First-principles data

According to DFT (PBE), CoCl2 (space group R-3m) has a volume of 24.3 A^3/atom. Experimentally, it has a volume of 21.09 Å³/atom (diffraction). According to DFT (r2SCAN), ZrIrP (space group Imm2) has a volume of 16.2 A^3/atom. According to DFT (r2SCAN), Ti3Ta6C7Br2 (space group P3m1) has a volume of 13.1 A^3/atom. At the DFT (r2SCAN) level, KFeMo2O8 (space group P-3m1) shows a volume of 16.4 A^3/atom. According to DFT (r2SCAN), orthorhombic lanthanum gallium oxide has a volume of 11.8 A^3/atom. As measured, it has a volume of 11.74 Å³/atom (diffraction). According to DFT (r2SCAN), Ba2Ag2FeO2Se2 (space group I4/mmm) has a volume of 20.3 A^3/atom. According to DFT (r2SCAN), Na2Nb4O11 (space group P1) has a volume of 12.2 A^3/atom. When Na2Nb4O11 (C2/c) is measured, the volume is 12.01 Å³/atom (diffraction). At the DFT (PBE) level, YMgAl (space group P-62m) shows a volume of 23.8 A^3/atom. According to DFT (r2SCAN), Y4CdSi3O13 (space group P6_3) has a volume of 12.2 A^3/atom. At the r2SCAN+D4 level, Si2N2H3Cl13 (space group P1) shows a volume of 24.3 A^3/atom. According to DFT (r2SCAN), CuMg2ScS4 (space group P4/mmm) has a volume of 17.3 A^3/atom. According to DFT (r2SCAN), Cu3Au-type TiZn3 (no spin) has a volume of 14.6 A^3/atom. As measured, TiZn3 (Pm-3m) has a volume of 15.20 Å³/atom (diffraction).